compound & symmetry & method & volume [Å³/atom] & experiment \\
\hline
hexagonal Al$_2$ZnBa$_3$Si$_3$ & No. 189 & r²SCAN+rVV10 & 27.2 & - \\
cubic Al$_8$SiSb$_6$Te & No. 216 & r2SCAN & 28.7 & - \\
rhombohedral NaGeN & No. 160 & HSE06+D3 & 13.5 & - \\
monoclinic Ca$_2$CN$_2$Cl$_2$ & No. 12 & r²SCANh & 18.2 & - \\
orthorhombic lithium tantalate & No. 52 & r2SCAN & 11.1 & LiTaO3 (R3c): volume 10.56 Å³/atom (diffraction) \\
NaSnBi3 & P21/m & r2SCAN & 32.8 & - \\
cubic Co$_4$MgY & No. 216 & r2SCAN & 14.4 & - \\
monoclinic Mo$_3$C$_2$ & No. 12 & r2SCAN & 11.6 & - \\
rhombohedral LiSi$_2$C$_2$ & No. 166 & r2SCAN & 10.5 & - \\
monoclinic Hf$_3$Zn$_3$LuF$_{21}$ & No. 15 & r2SCAN & 16.4 & - \\
orthorhombic PClF$_4$ & No. 63 & r²SCAN+rVV10 & 15.9 & - \\
trigonal Mn$_2$AgLaSr$_3$O$_9$ & No. 143 & r²SCAN+U & 13.2 & - \\
orthorhombic Al$_4$NiMo & No. 22 & r2SCAN & 14.1 & - \\
orthorhombic antimony nitride & No. 62 & r²SCAN+D4 & 19.1 & - \\
tetragonal cuprous selenide & No. 96 & r²SCAN+rVV10 & 16.1 & Cu2Se (F-43m): volume 16.60 Å³/atom (diffraction) \\
tetragonal Bi$_2$Mo$_3$ & No. 139 & r2SCAN & 22.1 & - \\